Computed values

Cs2TeBr6 in I4/mmm by HSE06 → calculated band-gap energy 2.8 eV; vs expt.: Cs2TeBr6 (Fm-3m): optical gap 1.9 eV (powder, absorption edge)
MgMn3Se2Te2 in P3m1, #156, at 8 GPa by BLYP+SOC → calculated band-gap energy 0.0 eV
AsBr5Sn4 in C2/m, #12 by GW (G₀W₀@HSE06) → calculated band-gap energy 1.2 eV
wurtzite CdO in P63mc, #186, +3% biaxial strain in the (10-10) plane by HSE06 → calculated band-gap energy 1.0 eV; vs expt.: unstrained CdO (Fm-3m): optical gap 2.3 eV (direct)